- ordered Cd$_{0.75}$Zn$_{0.25}$Te [P3m1, No. 156]: rev-vdW-DF2 direction-averaged hole mass m$_h$ (harmonic mean) 0.125 mₑ, Voigt–Reuss–Hill shear modulus 13.84 GPa, E$_{VRH}$ 37.11 GPa, C$_{11}$ 57.58 GPa, C$_{12}$ 31.17 GPa
- LuNaS$_2$ [R$\bar{3}$m, No. 166], +3.6% shear, axes [1$\bar{1}$00] and [11$\bar{2}$0]: GGA-PBE direction-averaged hole mass m$_h$ (harmonic mean) 0.541 mₑ, strain energy 3.719 meV/atom, shear stress 1.502 GPa
- defect chalcopyrite Ga$_2$CdS$_4$ [I$\bar{4}$, No. 82]: r²SCAN direction-averaged hole mass m$_h$ (harmonic mean) 0.544 mₑ; vs experimental value: hole mass 0.59 m_e (single crystal, 10 K, analysis of measured exciton spectra)
- PbSiPAs [R3m, No. 160]: DFT-LDA (remark: doubtful) direction-averaged hole mass m$_h$ (harmonic mean) 0.384 mₑ
- SnZrCa$_2$O$_6$ [P4/mmm, No. 123], with the lattice vectors of Sr$_2$ZrSnO$_6$: GGA-PBE (remark: doubtful) direction-averaged hole mass m$_h$ (harmonic mean) 1.436 mₑ
- Al$_7$P$_4$As$_2$Sb [P1, No. 1], with the lattice vectors of Ga$_7$P$_4$As$_2$Sb: GGA-PBEsol direction-averaged hole mass m$_h$ (harmonic mean) 0.345 mₑ
- PtSnHf$_2$S$_8$ [P2/m, No. 10], uniaxial strain ∥ [100]: -2.4%: revPBE direction-averaged hole mass m$_h$ (harmonic mean) 0.676 mₑ
- GeC [P6$_3$/mmc, No. 194]: rev-vdW-DF2 (remark: doubtful) direction-averaged hole mass m$_h$ (harmonic mean) 0.475 mₑ
- akimotoite (MgSiO$_3$) [R$\bar{3}$, No. 148], under biaxial strain of -1% in the (0001) plane: GGA-PBE (remark: doubtful) direction-averaged hole mass m$_h$ (harmonic mean) 2.973 mₑ
- hexagonal GaInO$_3$, under biaxial strain of +1% in the (0001) plane: GGA-PBE direction-averaged hole mass m$_h$ (harmonic mean) 1.524 mₑ
- InGaAl2N4 [Pm], +2.25% biaxial strain in the (010) plane: GGA-PBE direction-averaged hole mass m$_h$ (harmonic mean) 0.488 mₑ
- Al4Se3S [P3m1]: PBE+D3(BJ) direction-averaged hole mass m$_h$ (harmonic mean) 0.463 mₑ, Voigt–Reuss–Hill shear modulus 18.81 GPa, E$_{VRH}$ 47.10 GPa, C$_{11}$ 96.56 GPa, C$_{12}$ 25.74 GPa